yttrium (Y) (Im-3m), pressurized to 6 GPa by PBEsol → volume 28 Å³ per atom [experiment: Y (P63/mmc) at ambient pressure: volume = 33.01 Å³/atom (diffraction)]
MoPtSe4 (P2/m), pressurized to 1 GPa by optB88-vdW → volume 22 Å³ per atom
SnBi (I-4m2), +3.6% biaxial strain in the (100) plane by PET-OMat-S (machine-learned potential) → volume 33 Å³ per atom
TlInV2O6 (R3) by PBE → volume 25 Å³ per atom
GaInO3 (R3c) by PBEsol → volume 11 Å³ per atom [experiment: GaInO3 (P63/mmc): volume = 11.42 Å³/atom (diffraction)]
indium monosulfide (InS) (I4/mcm) by PBEsol → volume 24 Å³ per atom [experiment: InS (Pnnm): volume = 23.29 Å³/atom (diffraction)]
MoV3O8 (C2/m), -1.5% biaxial strain in the (001) plane by PBEsol (remark: doubtful) → volume 10 Å³ per atom
NaKO (F-43m), pressurized to 15 GPa by PET-OMAD-S (machine-learned potential) → volume 14 Å³ per atom
SnRu3Nb3GeSi2 (Pm) by rev-vdW-DF2 → volume 17 Å³ per atom
SiGe (Ama2), +0.8% strain applied along the [100] axis by PET-MAD-S 1.6 (machine-learned potential) → volume 21 Å³ per atom
CuPbH3 (Pm-3m) by PET-OMat-S (machine-learned potential) → volume 11 Å³ per atom
CoAuCu2Sn4 (P3m1) by r2SCAN → volume 19 Å³ per atom
SnCd2S2Se (Imm2) by PBEsol → volume 22 Å³ per atom
Sc2Se2Te (R-3m) by rVV10 → volume 27 Å³ per atom
B2 TiNi (Pm-3m) by SevenNet-0 (machine-learned potential) → volume 14 Å³ per atom [experiment: TiNi (P21/m): volume = 13.69 Å³/atom (diffraction)]
Al2NP (P3m1), under biaxial strain of -1% in the (0001) plane by AM05 → volume 15 Å³ per atom
HgZnSSe (Pmm2) by PBE → volume 25 Å³ per atom
Sn5Co6Dy3 (Immm) by PBE → volume 18 Å³ per atom
delafossite CoPtO2, +1% strain applied along the [0001] axis by PBEsol → volume 10 Å³ per atom
InBa2SbO6 (P4/mmm) by r2SCAN+rVV10 → volume 14 Å³ per atom
SnHfO4 (P-4m2), pressurized to 3 GPa by LDA → volume 11 Å³ per atom
CrTaC2 (R-3m) by SevenNet-l3i5 (machine-learned potential) → volume 10 Å³ per atom
NiCo7Si8 (R3), under biaxial strain of +1.5% in the (0001) plane by PET-OMat-S (machine-learned potential) → volume 11 Å³ per atom
Si5Ge2Sn3 (R3m), pressurized to 1.5 GPa by PET-OMat-S (machine-learned potential) → volume 25 Å³ per atom
NbTaNa2O6 (Amm2), +0.8% strain applied along the [010] axis by MACE-MPA-0 (machine-learned potential) → volume 13 Å³ per atom
Ni3PtCo3 (R3m), -2% strain applied along the [0001] axis by EAM (force field) → volume 11 Å³ per atom
VPbN2 (R-3m), pressurized to 8 GPa by PBEsol → volume 12 Å³ per atom
In4Se3S (P-3m1), P-3m1-ordered, unlike-pair fraction 0% by r2SCAN+D3(BJ) → volume 29 Å³ per atom
CsPbI2Br (Pmmm), started as P21/m by revPBE+D3(BJ) → volume 46 Å³ per atom [experiment: CsPbI2Br (P21/m): volume = 48.16 Å³/atom (295 K, diffraction)]
silver chromium disulfide (AgCrS2) (R-3m) by PET-OMat-S (machine-learned potential) → volume 20 Å³ per atom [experiment: AgCrS2 (R3m): volume = 18.11 Å³/atom (diffraction)]
Mo3WS8 (P-6m2), -0.75% strain applied along the [11-20] axis by PET-OMat-S+D3(BJ) (machine-learned potential) → volume 17 Å³ per atom
AlIn3P4 (P-4m2) by PBEsol → volume 24 Å³ per atom